According to DFT-PBE, h-MgO ((11-20) in-plane biaxial strain of -0.8%) (remark: without LO-TO splitting) has a top zone-centre optical mode of 544 1/cm. When unstrained MgO (rocksalt, Fm-3m) is measured, the highest zone-centre phonon is 401 cm⁻¹ (powder, IR absorption). According to DFT-PBEsol, BAlNP (R3m) (remark: without LO-TO splitting) has a top zone-centre optical mode of 858 1/cm. At the DFT-PBEsol level, trigonal TiBaCO (P3m1, no. 156) (remark: without LO-TO splitting) shows a top zone-centre optical mode of 636 1/cm. According to DFT (LDA), cubic ordered Sn0.125Si0.875 (P-43m, no. 215) ((001) in-plane biaxial strain of -0.5%) (remark: without LO-TO splitting) has a top zone-centre optical mode of 489 1/cm. At the MACE-MPA-0 (machine-learned potential) level, cubic Ga4SnCdO8 (F-43m, no. 216) (remark: without LO-TO splitting) shows a top zone-centre optical mode of 604 1/cm. At the DFT-PBEsol level, cubic HfSiO4 (F-43m, no. 216) (-1.2% strain applied along the [111] axis) (remark: without LO-TO splitting) shows a top zone-centre optical mode of 1076 1/cm. In the lab, unstrained HfSiO4 (I41/amd) shows a highest zone-centre phonon of 1022 cm⁻¹ (powder, Raman spectroscopy). At the PET-OMat-S (machine-learned potential) level, HfNi3Si3Ge (Pm) (remark: without LO-TO splitting) shows a top zone-centre optical mode of 436 1/cm. At the DFT-PBE level, trigonal ordered Cd0.25Zn0.75S (P3m1, no. 156) ((10-10) in-plane biaxial strain of +0.75%) (remark: without LO-TO splitting) shows a top zone-centre optical mode of 321 1/cm.